compound & space group & case & theory & remark & result & observed \\
\hline
Ga$_{2}$TaSbO$_{8}$ & Cmmm & under 6 GPa pressure & GGA-PBEsol & - & shear modulus (VRH average) 102.0 GPa; VRH-averaged elastic modulus E 267.8 GPa; Hill-averaged Poisson ratio 0.312; longitudinal wave speed c$_{L}$ in a polycrystal 7.090 km/s; isotropic aggregate V$_{S}$ 3.704 km/s & - \\
TaMoCo$_{10}$ & R$\bar{3}$ & - & SevenNet-l3i5 (machine-learned potential) & - & shear modulus (VRH average) 62.98 GPa; VRH-averaged elastic modulus E 171.6 GPa; c$_{11}$ 297.8 GPa; c$_{12}$ 195.2 GPa; c$_{13}$ 132.3 GPa; c$_{33}$ 348.5 GPa & - \\
Ta$_{2}$Zn & Fmmm & - & MACE-MPA-0 (machine-learned potential) & - & shear modulus (VRH average) 48.96 GPa; VRH-averaged elastic modulus E 131.1 GPa; Hill-averaged Poisson ratio 0.339; longitudinal wave speed c$_{L}$ in a polycrystal 3.781 km/s; isotropic aggregate V$_{S}$ 1.866 km/s; Debye temperature from elastic constants 243.4 K & - \\
CsTiS$_{2}$ & R3m & - & MACE-MPA-0 (machine-learned potential) & - & shear modulus (VRH average) 26.08 GPa; VRH-averaged elastic modulus E 66.31 GPa; c$_{11}$ 71.30 GPa; c$_{12}$ 27.25 GPa; c$_{13}$ 33.98 GPa; c$_{33}$ 114.5 GPa & - \\
ScAuCd & P4/mmm & - & PET-OMAD-S (machine-learned potential) & - & shear modulus (VRH average) 29.87 GPa; VRH-averaged elastic modulus E 81.04 GPa; c$_{11}$ 109.9 GPa; c$_{12}$ 95.20 GPa; c$_{13}$ 75.46 GPa; c$_{33}$ 136.6 GPa & - \\
Au2In & C2/m & - & MACE-MPA-0 (machine-learned potential) & - & shear modulus (VRH average) 11.48 GPa; VRH-averaged elastic modulus E 32.91 GPa; Hill-averaged Poisson ratio 0.434; longitudinal wave speed c$_{L}$ in a polycrystal 2.641 km/s; isotropic aggregate V$_{S}$ 0.903 km/s; Debye temperature from elastic constants 112.6 K & - \\
CrCo5Cu2 & I4/mmm & - & MACE-MPA-0 (machine-learned potential) & - & shear modulus (VRH average) 94.24 GPa; VRH-averaged elastic modulus E 241.1 GPa; c$_{11}$ 246.6 GPa; c$_{12}$ 139.5 GPa; c$_{13}$ 145.7 GPa; c$_{33}$ 289.7 GPa & - \\
Ni$_{3}$Al & Cmmm & - & EAM (force field) & - & shear modulus (VRH average) 84.31 GPa; VRH-averaged elastic modulus E 221.8 GPa; relative energy E$_{rel}$ (reference: Pm$\bar{3}$m structure) 69.54 meV atom⁻¹; Hill-averaged Poisson ratio 0.316; longitudinal wave speed c$_{L}$ in a polycrystal 6.406 km/s; isotropic aggregate V$_{S}$ 3.325 km/s & Ni3Al (L1_2, Pm-3m): shear modulus 77.3 GPa; Ni3Al (Pm-3m): Poisson's ratio 0.305 (polycrystal, 298 K); Ni3Al (cubic L12, Pm-3m): Young's modulus 203.1 GPa (ceramic, 300 K) \\
Fe$_{2}$Au$_{5}$Si & Pbam & same cell size and shape as Fe$_{2}$Rh$_{5}$Si & MACE-MPA-0 (machine-learned potential) & - & shear modulus (VRH average) 43.14 GPa; VRH-averaged elastic modulus E 123.2 GPa; Hill-averaged Poisson ratio 0.428; longitudinal wave speed c$_{L}$ in a polycrystal 4.461 km/s; isotropic aggregate V$_{S}$ 1.586 km/s; Debye temperature from elastic constants 224.7 K & - \\
Ga$_{6}$N$_{3}$As$_{2}$Sb & Cm & - & PET-MAD-S 1.6 (machine-learned potential) & - & shear modulus (VRH average) 50.47 GPa; VRH-averaged elastic modulus E 128.6 GPa; Hill-averaged Poisson ratio 0.274; longitudinal wave speed c$_{L}$ in a polycrystal 5.250 km/s; isotropic aggregate V$_{S}$ 2.928 km/s; Debye temperature from elastic constants 375.9 K & - \\
Sn$_{6}$Ge$_{5}$Pb & P3m1 & - & PET-MAD-S 1.6 (machine-learned potential) & - & shear modulus (VRH average) 21.14 GPa; VRH-averaged elastic modulus E 55.03 GPa; c$_{11}$ 73.08 GPa; c$_{12}$ 31.63 GPa; c$_{13}$ 29.18 GPa; c$_{33}$ 91.92 GPa & - \\
YbMn$_{2}$Sn$_{2}$ & I4/mmm & - & MACE-MPA-0 (machine-learned potential) & not the ground state & shear modulus (VRH average) 20.33 GPa; VRH-averaged elastic modulus E 51.37 GPa; c$_{11}$ 43.78 GPa; c$_{12}$ 27.80 GPa; c$_{13}$ 24.81 GPa; c$_{33}$ 99.07 GPa & - \\
MnFe$_{3}$Ni$_{8}$ & Fmmm & - & MEAM (force field) & - & shear modulus (VRH average) 74.63 GPa; VRH-averaged elastic modulus E 196.5 GPa; Hill-averaged Poisson ratio 0.317; longitudinal wave speed c$_{L}$ in a polycrystal 5.744 km/s; isotropic aggregate V$_{S}$ 2.975 km/s; Debye temperature from elastic constants 441.1 K & - \\
ordered Hg$_{0.25}$Zn$_{0.75}$Se$_{0.25}$Te$_{0.75}$ & Amm2 & - & PET-OMat-S (machine-learned potential) & - & shear modulus (VRH average) 18.51 GPa; VRH-averaged elastic modulus E 48.31 GPa; Hill-averaged Poisson ratio 0.305; longitudinal wave speed c$_{L}$ in a polycrystal 3.323 km/s; isotropic aggregate V$_{S}$ 1.760 km/s; Debye temperature from elastic constants 188.9 K & - \\
MgCuInTe$_{3}$ & Cm & - & PET-OMat-S+D3(BJ) (machine-learned potential) & - & shear modulus (VRH average) 15.09 GPa; VRH-averaged elastic modulus E 40.70 GPa; Hill-averaged Poisson ratio 0.348; longitudinal wave speed c$_{L}$ in a polycrystal 3.512 km/s; isotropic aggregate V$_{S}$ 1.694 km/s; Debye temperature from elastic constants 180.8 K & - \\
ordered AuAl$_{0.5}$Ga$_{0.5}$S$_{0.5}$Se$_{1.5}$ & P1 & - & PET-MAD-S 1.6 (machine-learned potential) & - & shear modulus (VRH average) 15.17 GPa; VRH-averaged elastic modulus E 38.49 GPa; Hill-averaged Poisson ratio 0.269; longitudinal wave speed c$_{L}$ in a polycrystal 2.698 km/s; isotropic aggregate V$_{S}$ 1.517 km/s; Debye temperature from elastic constants 174.4 K & - \\
CaLaAg & I4mm & - & SevenNet-l3i5 (machine-learned potential) & - & shear modulus (VRH average) 14.29 GPa; VRH-averaged elastic modulus E 37.21 GPa; c$_{11}$ 51.45 GPa; c$_{12}$ 20.70 GPa; c$_{13}$ 22.03 GPa; c$_{33}$ 49.60 GPa & - \\
FeOF & P41212 & - & GGA-PBEsol & not the ground state; doubtful & shear modulus (VRH average) 57.59 GPa; VRH-averaged elastic modulus E 142.8 GPa; c$_{11}$ 134.0 GPa; c$_{12}$ 66.08 GPa; c$_{13}$ 65.93 GPa; c$_{33}$ 164.4 GPa & - \\
FePtNi$_{2}$ & P4/mmm & - & PET-OMat-S (machine-learned potential) & - & shear modulus (VRH average) 94.81 GPa; VRH-averaged elastic modulus E 238.3 GPa; c$_{11}$ 249.7 GPa; c$_{12}$ 129.3 GPa; c$_{13}$ 119.4 GPa; c$_{33}$ 233.8 GPa & - \\
Gd2CoAl4Sn2 & I4/mmm & - & MACE-MPA-0 (machine-learned potential) & - & shear modulus (VRH average) 49.76 GPa; VRH-averaged elastic modulus E 124.2 GPa; c$_{11}$ 149.7 GPa; c$_{12}$ 53.44 GPa; c$_{13}$ 41.76 GPa; c$_{33}$ 167.0 GPa & - \\
PtS2 & P-3m1 & on the lattice of NiS2 & r²SCAN+D3(BJ) & - & shear modulus (VRH average) 64.03 GPa; VRH-averaged elastic modulus E 161.9 GPa; c$_{11}$ 334.0 GPa; c$_{12}$ 131.7 GPa; c$_{13}$ 89.07 GPa; c$_{33}$ 77.98 GPa & - \\
gamma-TiAl & - & - & PET-OMAD-S (machine-learned potential) & - & shear modulus (VRH average) 62.61 GPa; VRH-averaged elastic modulus E 157.2 GPa; c$_{11}$ 171.3 GPa; c$_{12}$ 59.09 GPa; c$_{13}$ 83.78 GPa; c$_{33}$ 167.8 GPa & TiAl (γ, P4/mmm): shear modulus 75.7 GPa (298 K), Young's modulus 175 GPa \\
BaTaNO$_{2}$ & P4/mmm & - & SevenNet-l3i5 (machine-learned potential) & - & shear modulus (VRH average) 113.7 GPa; VRH-averaged elastic modulus E 281.1 GPa; c$_{11}$ 330.9 GPa; c$_{12}$ 100.8 GPa; c$_{13}$ 89.77 GPa; c$_{33}$ 379.2 GPa & - \\
NaGaHfTe4 & Cm & - & SevenNet-0 (machine-learned potential) & - & shear modulus (VRH average) 6.91 GPa; VRH-averaged elastic modulus E 18.78 GPa; Hill-averaged Poisson ratio 0.360; longitudinal wave speed c$_{L}$ in a polycrystal 2.335 km/s; isotropic aggregate V$_{S}$ 1.093 km/s; Debye temperature from elastic constants 115.3 K & - \\
Cs$_{2}$SrCdSb$_{2}$ & P$\bar{4}$m2 & - & PET-OMAD-S (machine-learned potential) & - & shear modulus (VRH average) 9.07 GPa; VRH-averaged elastic modulus E 23.29 GPa; c$_{11}$ 31.85 GPa; c$_{12}$ 12.35 GPa; c$_{13}$ 11.86 GPa; c$_{33}$ 26.09 GPa & - \\
TiB$_{12}$ & Fm$\bar{3}$m & - & PET-OMat-S (machine-learned potential) & - & shear modulus (VRH average) 185.5 GPa; VRH-averaged elastic modulus E 431.2 GPa; c$_{11}$ 367.6 GPa; c$_{12}$ 135.5 GPa; c$_{44}$ 254.0 GPa; Hill-averaged Poisson ratio 0.162 & - \\
Sr$_{4}$Al$_{5}$La & P4/mmm & - & MACE-MPA-0 (machine-learned potential) & - & shear modulus (VRH average) 24.16 GPa; VRH-averaged elastic modulus E 57.75 GPa; c$_{11}$ 48.40 GPa; c$_{12}$ 23.54 GPa; c$_{13}$ 22.67 GPa; c$_{33}$ 49.70 GPa & - \\
Li2BaSnSTeSe2 & Cm & - & MACE-MPA-0 (machine-learned potential) & - & shear modulus (VRH average) 14.04 GPa; VRH-averaged elastic modulus E 35.98 GPa; Hill-averaged Poisson ratio 0.281; longitudinal wave speed c$_{L}$ in a polycrystal 3.295 km/s; isotropic aggregate V$_{S}$ 1.817 km/s; Debye temperature from elastic constants 197.0 K & - \\
CaLiSeF & P4/nmm & - & PET-MAD-S 1.6 (machine-learned potential) & - & shear modulus (VRH average) 29.77 GPa; VRH-averaged elastic modulus E 74.86 GPa; c$_{11}$ 105.8 GPa; c$_{12}$ 19.25 GPa; c$_{13}$ 31.99 GPa; c$_{33}$ 85.01 GPa & - \\
TiRhCoTl & I$\bar{4}$m2 & - & PET-OMat-S (machine-learned potential) & - & shear modulus (VRH average) 37.82 GPa; VRH-averaged elastic modulus E 104.8 GPa; highest Γ-point phonon frequency of the simulation cell 235.7 1/cm; Hill-averaged Poisson ratio 0.385; longitudinal wave speed c$_{L}$ in a polycrystal 4.285 km/s; isotropic aggregate V$_{S}$ 1.852 km/s & - \\
PtCu$_{6}$ & R$\bar{3}$ & - & EAM (force field) & - & shear modulus (VRH average) 57.81 GPa; VRH-averaged elastic modulus E 153.1 GPa; c$_{11}$ 245.7 GPa; c$_{12}$ 105.8 GPa; c$_{13}$ 86.23 GPa; c$_{33}$ 260.5 GPa & - \\
Ti$_{5}$Nb & P6/mmm & - & MACE-MPA-0 (machine-learned potential) & - & shear modulus (VRH average) 30.90 GPa; VRH-averaged elastic modulus E 86.46 GPa; c$_{11}$ 202.2 GPa; c$_{12}$ 123.7 GPa; c$_{13}$ 104.3 GPa; c$_{33}$ 215.4 GPa & - \\